Simulation summary

Within PBEsol+D3(BJ), Hg2MgTe3 (Imm2, #44) is found to have a mh* (harmonic average over directions) of 0.118 m0, a Voigt–Reuss–Hill shear modulus of 10.87 GPa, a VRH Young's modulus of 30.32 GPa, a VRH Poisson's ratio of 0.394 and a longitudinal acoustic velocity (polycrystalline average) of 3.044 km/s. Cd3SnSeTe3 (R3m) was studied in HSE06 (remark: without LO-TO splitting), where its maximum zone-center phonon frequency (no LO-TO splitting) equals 159 cm⁻¹. Within r2SCAN, Ca2SSb2Sr2 (I4/mmm, #139) is found to have a cell volume per atom of 33.0 Å³ per atom. Br4Cu2Zn (P-42m, #111) (pressure: 1.5 GPa) was studied in PET-OMAD-S (machine-learned potential), where its lowest ω_opt(Γ) (< 0 if imaginary) equals 40.63 cm⁻¹. BaPtSi3 (I4mm) was studied in HSE06, where its cell volume per atom equals 19.4 Å³ per atom. TaCo2Al3 (P4/mmm) was studied in HSE06, where its calculated bandgap equals 0.00 eV. Pt3S3SeTe2 (P3m1, #156) was studied in HSE06+D3(BJ), where its calculated bandgap equals 0.00 eV. Within HSE06, Rb3ScAl2Sb3H3 (R3) is found to have a theoretical density of 3.504 g cm⁻³, a nearest-neighbor distance averaged over all atoms of 2.244 Å, a length of lattice vector a of 7.870 Å, a unit-cell parameter c of 19.18 Å, a ⟨dNN⟩ for Sc of 1.884 Å and a ⟨dNN⟩ for Al of 1.652 Å. Within SevenNet-0 (machine-learned potential), Ca2MgNSb (P4/mmm, #123) (remark: without LO-TO splitting) is found to have a maximum zone-center phonon frequency (no LO-TO splitting) of 389 cm⁻¹. Hg2SeTe (P3m1) (+0.75% uniaxial strain along [1-100]) was studied in rev-vdW-DF2, where its E_strain equals 0.092 meV/atom and its σ (uniaxial, tension positive) equals 0.165 GPa. In experiments on AgCNO (P21/m), the formation enthalpy is -23.1 kcal/mol, or -0.25 eV/atom (calorimetry). Within r2SCAN+D3(BJ), AgCNO (P2_1/m, #11) is found to have a ΔEf of -0.31 eV/atom. As measured, MgGeO3 (phase not stated) has a formation enthalpy of -1208.3 kJ/mol (298 K). ilmenite-type MgGeO3 (R-3) was studied in TM, where its ΔEf equals -2.29 eV/atom. Within TM, Zr2Co2Ag (Immm) is found to have a total magnetic moment per atom of 0.16 μB per atom. Within PBEsol, Zr2CrFe3 (R-3m) (remark: not the ground state) is found to have a C13 of 143.7 GPa, a C33 of 251.4 GPa, a C44 of 46.04 GPa, a largest local magnetic moment (spin contribution) of 0.802 Bohr magnetons, a VRH Poisson's ratio of 0.354 and a longitudinal acoustic velocity (polycrystalline average) of 5.819 km/s. Br2PSbSr4 (I-4m2, #119) (pressure: 1 GPa) was studied in PBEsol (remark: without LO-TO splitting), where its maximum zone-center phonon frequency (no LO-TO splitting) equals 254 cm⁻¹. Within LDA, KSeBiS (Cm) (remark: doubtful) is found to have a mh* (harmonic average over directions) of 0.380 m0. Within r2SCAN, CaNiSn (P4/nmm) is found to have a lowest ω_opt(Γ) (< 0 if imaginary) of 29.77 cm⁻¹. Within SevenNet-0 (machine-learned potential), ordered Zr0.5Hf1.5Ta (P4/mmm, #123) is found to have a ΔEf of 0.09 eV/atom. Within r2SCAN-L, LaNRu2Si2 (I4/mmm, #139) is found to have a ΔEf of -0.95 eV/atom. Within r2SCAN, CoHf4 (I4/m, #87) (pressure: 6 GPa) is found to have a DOS within ~0.2 eV of EF of 0.933 states/eV per atom. Within r2SCAN, MgCd3S2Se2 (R3m) (-2% biaxial strain in the (0001) plane) is found to have a lowest ω_opt(Γ) (< 0 if imaginary) of 55.43 cm⁻¹. Within HSE06, Na2CaHfTe4 (P2/m) (at 4 GPa) is found to have a length of lattice vector a of 7.387 Å, a unit cell dimension b of 4.185 Å, a unit-cell parameter c of 7.514 Å, a theoretical density of 5.828 g cm⁻³, a nearest-neighbor distance averaged over all atoms of 2.947 Å and a smallest first-neighbour distance of hafnium of 2.858 Å. In experiments on unstrained KO3Ta (Pm-3m), the smallest direct gap is 4.15 eV (295 K, spectroscopic ellipsometry). cubic KO3Ta (-2.4% uniaxial strain parallel to [001]) was studied in PBEsol0, where its calculated minimum direct energy gap equals 4.869 eV. Within SCAN+rVV10, CuOScSe (P4/nmm, #129) is found to have a ΔEf of -2.06 eV/atom. BiO3Sb (Pna2_1, #33) (+3% uniaxial strain parallel to [100]) was studied in r2SCAN, where its calculated minimum direct energy gap equals 2.812 eV. Within PET-OMAD-S (machine-learned potential), AlLu3N (Pm-3m, #221) (remark: without LO-TO splitting) is found to have a maximum zone-center phonon frequency (no LO-TO splitting) of 423 cm⁻¹. Within PET-OMat-S (machine-learned potential), AgRu3Ti4 (Pmmm, #47) is found to have a K0 of 177 GPa. La3STe2 (P-3m1, #164) was studied in r2SCAN, where its DOS within ~0.2 eV of EF equals 0.678 states/eV per atom. Within PBEsol, BeSeSnTe (P6_3mc, #186) (remark: doubtful: it includes the strain energy of another functional's geometry) is found to have a ΔEf of -0.29 eV/atom. Experimentally, Al0.5In0.5N (alloy, wurtzite, P63mc) has an optical gap of 2.56 eV (film, sputtered on sapphire, degenerate n-type 10^20-10^21 cm-3, Burstein-Moss shifted). ordered Al0.5In0.5N (P-4m2, #115) (+1% uniaxial strain parallel to [100]) was studied in HSE06, where its calculated bandgap equals 2.21 eV. Cl4CsK2Rb (P2/m, #10) was studied in HSE06 (remark: without LO-TO splitting), where its maximum zone-center phonon frequency (no LO-TO splitting) equals 148 cm⁻¹. Cu2InBSe4 (I-4) was studied in M06-2X, where its calculated minimum direct energy gap equals 4.611 eV.